Crystal, Symmetry, Case, Functional, Remark, Result, lab value
MgIr4Zn2Ga, P4/mmm, "Pb substituting for Ga, 1 in 4", GAM, doubtful: it includes the strain energy of another functional's geometry, substitutional energy 2.67 eV, -
ZrSe3, P21/m, "Te substituting for Zr, 1 in 8", rVV10, -, substitutional energy 4.93 eV, -
MnFe2Ni2, "P4/mmm, No. 123", -, HSE06 hybrid DFT, -, density of states N(E) averaged over approximately EF ± 0.4 eV 0.385 states/eV per atom; spin polarization near the Fermi level -45.47 %; maximum site-projected spin moment 3.928 μ_B, -
Ti2In, "I4/mmm, No. 139", -, HSE06 hybrid DFT, -, density of states N(E) averaged over approximately EF ± 0.4 eV 0.575 states/eV per atom, -
Ir8Cu2Al5Ga, "Amm2, No. 38", -, PET-OMAD-S (machine-learned potential), -, enthalpy of formation -0.60 eV/atom, -
MnFe5Al6, "Cmmm, No. 65", -, DFT (PBEsol), -, total magnetic moment per atom 0.42 μB/atom, -
InSb2S4F, -, "Ge_Sb center (5-fold site) in a sheet, 1 in every 8 substituted", HISS, doubtful, ionization potential 6.24 eV, -
YCu2Si2, "I4/mmm, No. 139", -, PET-OMAD-S (machine-learned potential), -, enthalpy of formation -0.66 eV/atom, -
La2Au(001) surface, "Pnma, No. 62", d_slab = 14.1 Å, HSE06 hybrid DFT, doubtful: it includes the strain energy of another functional's geometry, surface formation energy 0.82 J/m2, -
BaIrRhP2, I-4m2, "(100) surface, 5.9 Å film", HSE06 hybrid DFT, -, theoretical Eg 0.00 eV, -
RbKTeBr4I2, "Cm, No. 8", -, HSE06 hybrid DFT, -, atomic volume 40.2 Å³ per atom, -
Ca3PbH2, "Cmcm, No. 63", -, HSE06 hybrid DFT, -, theoretical Eg 0.52 eV, -
Nb2Au3(110) surface, "I4/mmm, No. 139", d_slab = 8.1 Å, HSEsol, -, density of states N(E) averaged over approximately EF ± 0.2 eV 0.671 states/eV per atom, -
GdRuSi(100) surface, "P4/nmm, No. 129", d_slab = 10.4 Å, r2SCAN meta-GGA, -, E_vac − EF 3.62 eV, -
gamma-gallium(II) selenide, "R3m, No. 160", "Hf_Ga center (site 2 of 2), 1 in every 14 substituted", M08-HX, doubtful, theoretical widest gap in the density of states around EF 2.724 eV, undoped GaSe (R3m): band gap 2.0 eV
ZrGeO4 (zirconium orthogermanate), "I41/a, No. 88", "Rh_Zr center, 1 in every 8 substituted", r2SCAN meta-GGA, -, total spin magnetic moment of the cell 1 μ_B; maximum site-projected spin moment 0.600 μ_B, -
CaZn2Sn2, Fmmm, -, MACE-MPA-0 (machine-learned potential), -, B0 49 GPa, -
CsNaPH(11-20) surface, "P3m1, No. 156", d_slab = 20.3 Å, rMS-RPBEl, -, theoretical Eg 1.35 eV, -
MgRu2B2, P4/mbm, -, DFT (PBEsol), -, density of states N(E) averaged over approximately EF ± 0.4 eV 0.390 states/eV per atom, -
cubic Laves phase PuRh2, -, -, DFT (PBEsol), -, lattice parameter a 7.411 Å, a = 7.488 Å (MgCu2 type)
Ba5Sr4Mg(110) surface, "P4/mmm, No. 123", d_slab = 6.1 Å, DFT-LDA, -, density of states N(E) averaged over approximately EF ± 0.2 eV 1.067 states/eV per atom, -
Cd2SeTe, "Cm, No. 8", -, DFT-LDA, doubtful: the gap is so narrow that the bands may be crossed or inverted, theoretical Eg 0.09 eV, -
TiAl3Cu, Cm, -, EAM (force field), -, ΘD (elastic) 383.2 K, -
WFeIr2, "I4/mmm, No. 139", -, r2SCAN meta-GGA, -, density of states N(E) averaged over approximately EF ± 0.2 eV 0.531 states/eV per atom; mean Fermi velocity ⟨vF⟩ 5.603 10⁵ m/s; spin polarization near the Fermi level -16.60 %; maximum site-projected spin moment 2.778 μ_B, -
Ba2Sr2SO3, "I4/mmm, No. 139", -, r2SCAN meta-GGA, doubtful, reciprocal of the direction-averaged inverse hole effective mass 1.026 m_0, -
Rb2PdH4, "P42/mnm, No. 136", -, DFT (PBEsol), -, C44 5.61 GPa; Poisson's ratio (Voigt–Reuss–Hill average) 0.304; vL (polycrystal) 2.684 km/s; transverse elastic wave velocity in the polycrystal 1.425 km/s; ΘD (elastic) 173.8 K, -
Fe3CoB4, "Cm, No. 8", -, r2SCAN meta-GGA, doubtful: it relaxed to a cell whose proportions differ from the given one's by over 8%, alloy formation enthalpy from the Cmcm parent compounds FeB and CoB 20.67 meV/atom; Poisson's ratio (Voigt–Reuss–Hill average) 0.244; vL (polycrystal) 8.305 km/s; transverse elastic wave velocity in the polycrystal 4.832 km/s; ΘD (elastic) 798.7 K, -
Ag4Cu, -, "(001) film, thickness ≈ 9 Å, indexed as {111} in the underlying cubic cell", HSE06 hybrid DFT, -, theoretical Eg 0.00 eV, -
CdHgZnSe3, "P1, No. 1", "In_Hg center (site 2 of 2), 1 in every 4 substituted", r2SCAN meta-GGA, -, lattice parameter a 4.237 Å; b-axis lattice constant 6.951 Å; c lattice constant 11.33 Å; average of the 4 shortest interatomic distances from the doping site 2.674 Å; lattice volume change on a per-atom basis 1.389 %, -
HfCrP(10-10) surface, "P-62m, No. 189", d_slab = 5.7 Å, PET-OMat-S (machine-learned potential), -, surface formation energy 2.15 J/m2, -
TaRh2Ga, "P4/mmm, No. 123", -, DFT (PBEsol), -, density of states N(E) averaged over approximately EF ± 0.4 eV 0.471 states/eV per atom, -
YIr4Ge6, I-42m, -, DFT (PBEsol), -, atomic volume 17.6 Å³ per atom, -